Calculated properties

vdW-DF-C09 predicts that Hf2Zr2C3N in R-3m (-0.5% biaxial strain in the (0001) plane) has a DOS within ~0.2 eV of EF of 0.151 states/eV per atom.
DFT-LDA predicts that CuGaSn2O6 in Pmm2 has a DOS within ~0.2 eV of EF of 0.179 states/eV per atom, a maximum site-projected spin moment of 0.001 Bohr magnetons and a degree of spin polarisation around EF of -39.79 %.
rSCAN predicts that NbMo2 in P-3m1, No. 164 ((0001) in-plane biaxial strain of +2.4%) has a DOS within ~0.2 eV of EF of 0.526 states/eV per atom.
r2SCAN meta-GGA predicts that Sn2PbSi5 in Cmm2, No. 35 has a DOS within ~0.2 eV of EF of 0.050 states/eV per atom.
DFT-LDA gives NbN in Fm-3m a DOS within ~0.2 eV of EF of 0.440 states/eV per atom and a mean carrier speed at the Fermi energy of 8.763 10⁵ m/s.
DFT-LDA predicts that ordered NiSi0.25Ge0.75 in Pm, No. 6 (+0.5% uniaxial deformation along [100]) has a DOS within ~0.2 eV of EF of 0.293 states/eV per atom.
DFT (PBEsol) predicts that Fe2Mn3 in I4/mmm, No. 139 (remark: not the ground state) has a DOS within ~0.2 eV of EF of 1.180 states/eV per atom, a degree of spin polarisation around EF of 48.17 % and a maximum site-projected spin moment of 2.174 Bohr magnetons.
PBE+D3(BJ) predicts that RhP4 in Immm, No. 71 (constrained to the CoP4 lattice) has a DOS within ~0.2 eV of EF of 0.305 states/eV per atom.
optB88-vdW predicts that Ti3VC2N2 in Cm, No. 8 ((001) in-plane biaxial strain of -3.6%) has a DOS within ~0.2 eV of EF of 0.409 states/eV per atom.
DFT-LDA gives ScFeGe in P-62m, No. 189 (+1.6% uniaxial deformation along [0001]) a DOS within ~0.2 eV of EF of 1.069 states/eV per atom, a degree of spin polarisation around EF of -54.59 % and a maximum site-projected spin moment of 1.922 Bohr magnetons. As measured, unstrained ScFeGe (hexagonal Fe2P-type, P-62m) has an ordered moment of 0.53 μB (single crystal, for Fe, 4 K, single-crystal neutron diffraction).
rev-vdW-DF2 gives InBP2 in R3m, No. 160 a DOS within ~0.2 eV of EF of 0.080 states/eV per atom.
DFT (PBEsol) gives Co2PtAl in Pmmm, No. 47 ((100) in-plane biaxial strain of -1.6%) a DOS within ~0.2 eV of EF of 1.152 states/eV per atom, a mean carrier speed at the Fermi energy of 2.324 10⁵ m/s, a degree of spin polarisation around EF of -60.21 %, a maximum site-projected spin moment of 1.117 Bohr magnetons, a ΔE vs. the undeformed cell of 8.945 meV per atom and an avg. in-plane stress (+ = tension) of -7.338 GPa.
DFT-LDA predicts that CoNi in Pm-3m, No. 221 has a DOS within ~0.2 eV of EF of 1.849 states/eV per atom, a mean carrier speed at the Fermi energy of 2.079 10⁵ m/s, a degree of spin polarisation around EF of -79.13 % and a maximum site-projected spin moment of 1.600 Bohr magnetons. When CoNi (alloy, Fm-3m) is measured, the ordered moment is 1.8 μB (for Co, neutron diffuse scattering).
DFT-LDA predicts that MgGe2TiTe5 in P3m1 has a DOS within ~0.2 eV of EF of 0.435 states/eV per atom and a maximum site-projected spin moment of 0.006 Bohr magnetons.
rSCAN gives Pd3Zn3SnGe in Pm, No. 6 a DOS within ~0.2 eV of EF of 0.269 states/eV per atom.
DFT (PBE) gives Ti2CdPb in Pmmm, No. 47 ((001) in-plane biaxial strain of +0.75%) a DOS within ~0.2 eV of EF of 0.871 states/eV per atom, a mean carrier speed at the Fermi energy of 3.049 10⁵ m/s, a ΔE vs. the undeformed cell of 1.141 meV per atom and an avg. in-plane stress (+ = tension) of 1.242 GPa.
DFT (PBEsol) gives ZnGaAl in P4mm, No. 99 a DOS within ~0.2 eV of EF of 0.340 states/eV per atom and a mean carrier speed at the Fermi energy of 12.31 10⁵ m/s.
revTPSS predicts that KMo2AgC2 in P-6m2, No. 187 has a DOS within ~0.2 eV of EF of 0.593 states/eV per atom.
DFT (PBE) predicts that B2 TaW has a DOS within ~0.2 eV of EF of 0.731 states/eV per atom, a mean carrier speed at the Fermi energy of 6.771 10⁵ m/s, a Voigt–Reuss–Hill shear modulus of 71.60 GPa, a polycrystalline Young's modulus (Hill) of 195.9 GPa, a C11 of 358.3 GPa and a C12 of 191.7 GPa.
r2SCAN meta-GGA gives A15 Nb3Ge ((110) in-plane biaxial strain of -2%) a DOS within ~0.2 eV of EF of 1.189 states/eV per atom, a ΔE vs. the undeformed cell of 11.74 meV per atom and an avg. in-plane stress (+ = tension) of -6.201 GPa.
DFT (PBEsol) predicts that Ba2Au2CS in P-6m2, No. 187 (constrained to the Ba2Ag2CS lattice) has a DOS within ~0.2 eV of EF of 0.177 states/eV per atom.
r2SCAN meta-GGA gives ordered Hf0.25Ti0.75Si0.5Ge0.5 in Pm, No. 6 (under uniaxial strain of -3.6% in the [100] direction, other dimensions fixed) a DOS within ~0.2 eV of EF of 0.251 states/eV per atom, a ΔE vs. the undeformed cell of 20.80 meV per atom and a uniaxial stress (tension positive) of -11.89 GPa.
DFT (PBE) gives AgCu2Sn in R3m a DOS within ~0.2 eV of EF of 0.219 states/eV per atom.
DFT (PBEsol) gives CaAl2Si2 in P-3m1, No. 164 ((0001) in-plane biaxial strain of +1%) a DOS within ~0.2 eV of EF of 0.156 states/eV per atom, a ΔE vs. the undeformed cell of 2.084 meV per atom and an avg. in-plane stress (+ = tension) of 1.606 GPa.
DFT (PBEsol) gives ordered Ta0.5Nb0.5P in Pmma, No. 51 a DOS within ~0.2 eV of EF of 0.581 states/eV per atom, a Voigt–Reuss–Hill shear modulus of 67.87 GPa, a polycrystalline Young's modulus (Hill) of 182.3 GPa, a polycrystalline Poisson's ratio ν (Hill average) of 0.343, a longitudinal wave velocity of the polycrystalline aggregate of 5.663 km/s and a S-wave velocity of the polycrystalline material of 2.767 km/s.
DFT (PBE) gives Ag2In in P63/mmc, No. 194 a DOS within ~0.2 eV of EF of 0.261 states/eV per atom.
DFT (PBE) predicts that La2AgInSb4 in P-4m2, No. 115 has a DOS within ~0.2 eV of EF of 0.431 states/eV per atom.
DFT (PBE) predicts that HfC in P63/mmc has a DOS within ~0.2 eV of EF of 0.090 states/eV per atom.
DFT-LDA predicts that PbSi3C3Sn in P3m1, No. 156 (remark: doubtful) has a DOS within ~0.2 eV of EF of 0.212 states/eV per atom.
DFT (PBEsol) predicts that Bi2RuFeO6 in R3, No. 146 ((0001) in-plane biaxial strain of +1%) (remark: doubtful: the average over energy may be far from the value at the Fermi level itself, and can even change the other way) has a DOS within ~0.2 eV of EF of 0.667 states/eV per atom.
PW91 predicts that WMoSi4 in C2/m (+3% shear strain between [001] and [010]) has a DOS within ~0.2 eV of EF of 0.082 states/eV per atom.
DFT (PBEsol) predicts that NiAs-type TiTe has a DOS within ~0.2 eV of EF of 0.756 states/eV per atom.